monoclinic C3NbTa5 [Cm, #8]; mBEEF; density of states within about 0.4 eV of the Fermi energy 0.376 states/eV per atom; alloy formation enthalpy from the P-31m parent compounds Nb2C and Ta2C -1.409 meV atom⁻¹
Fe3Co2Pd [P2/m]; PBEsol; density of states within about 0.4 eV of the Fermi energy 0.956 states/eV per atom; spin polarization near EF -61.07 %; highest zone-center phonon frequency of the computed cell 303.6 1/cm; highest spin moment of any atom 2.827 μ_B
trigonal S7SeSn2Ta2 [P3m1, #156]; LDA; density of states within about 0.4 eV of the Fermi energy 0.317 states/eV per atom
rhombohedral Ga3HfNiZr [R3m, #160]; r²SCAN; density of states within about 0.4 eV of the Fermi energy 0.703 states/eV per atom; highest zone-center phonon frequency of the computed cell 296.8 1/cm; alloy formation enthalpy from the R-3m parent compounds Hf2NiGa3 and Zr2NiGa3 1.827 meV atom⁻¹
orthorhombic Ge2Hf2NbTa [Immm, #71]; r2SCAN+SOC; density of states within about 0.4 eV of the Fermi energy 0.451 states/eV per atom
orthorhombic Hf3InN [Cmcm, #63]; HSE06; density of states within about 0.4 eV of the Fermi energy 0.370 states/eV per atom
orthorhombic MoRh [Cmmm, #65]; HSEsol; density of states within about 0.4 eV of the Fermi energy 0.421 states/eV per atom
monoclinic AuSn [P2/m, #10]; HISS; density of states within about 0.4 eV of the Fermi energy 0.334 states/eV per atom
cubic spinel MgO4V2, (001) in-plane biaxial strain of +2%; r2SCAN+D3(BJ)-ATM (remark: not the ground state); density of states within about 0.4 eV of the Fermi energy 0.408 states/eV per atom; spin polarization near EF 99.62 %; highest spin moment of any atom 1.642 μ_B; strain energy Es -0.175 meV atom⁻¹; average of the two in-plane principal stresses (tension taken as positive) 0.262 GPa [experiment: MgO4V2 (Fd-3m): ordered moment 0.47 μB (for V, the component along c, at a low temperature, by neutron diffraction, on a single crystal)]
tetragonal CdLa10Mg [I4/mmm, #139]; HSE06; density of states within about 0.4 eV of the Fermi energy 1.177 states/eV per atom
orthorhombic Au5Cr [Cmmm, #65], (001) in-plane biaxial strain of -2.25%; HSE06; density of states within about 0.4 eV of the Fermi energy 0.223 states/eV per atom; highest spin moment of any atom 4.090 μ_B
orthorhombic In3Ni3Rh3ScY2 [Imm2, #44], (010) in-plane biaxial strain of -0.5%; optB88-vdW; density of states within about 0.4 eV of the Fermi energy 0.659 states/eV per atom
Fe9ZnCd2 [Cmmm]; HSE06; density of states within about 0.4 eV of the Fermi energy 0.415 states/eV per atom; spin polarization near EF -49.40 %; highest spin moment of any atom 3.062 μ_B
trigonal CGeSn [P3m1, #156]; r²SCAN; density of states within about 0.4 eV of the Fermi energy 0.251 states/eV per atom
orthorhombic CoFeNi4Ta2 [Cmmm, #65]; r²SCAN; density of states within about 0.4 eV of the Fermi energy 0.603 states/eV per atom; spin polarization near EF -48.73 %; highest zone-center phonon frequency of the computed cell 273.0 1/cm; highest spin moment of any atom 2.171 μ_B
Zr6ScGa2P3 [C2/m]; r2SCAN+D3(BJ)-ATM; density of states within about 0.4 eV of the Fermi energy 0.745 states/eV per atom
monoclinic Cu2Ir2Pd [C2/m, #12]; HSEsol; density of states within about 0.4 eV of the Fermi energy 0.528 states/eV per atom; highest zone-center phonon frequency of the computed cell 261.5 1/cm
TaW2N3 [R32]; TPSS; density of states within about 0.4 eV of the Fermi energy 0.468 states/eV per atom; alloy formation enthalpy from the P-6m2 parent compounds WN and TaN -3.978 meV atom⁻¹
hexagonal LiLuZn [P-62m, #189]; WC; density of states within about 0.4 eV of the Fermi energy 0.817 states/eV per atom
tetragonal AgPd2V [I4/mmm, #139], at the lattice parameters of VPd2Cu; r²SCAN; density of states within about 0.4 eV of the Fermi energy 0.609 states/eV per atom; highest spin moment of any atom 1.937 μ_B
orthorhombic IrSn [Cmcm, #63]; OFR2; density of states within about 0.4 eV of the Fermi energy 0.430 states/eV per atom
Hg7Se4Te3 [R3m]; LDA (remark: doubtful); density of states within about 0.4 eV of the Fermi energy 0.455 states/eV per atom
rhombohedral C2GePb2Sn3 [R3m, #160]; HSE06; density of states within about 0.4 eV of the Fermi energy 0.290 states/eV per atom
YRu6P4 [P-6m2]; rev-vdW-DF2; density of states within about 0.4 eV of the Fermi energy 0.482 states/eV per atom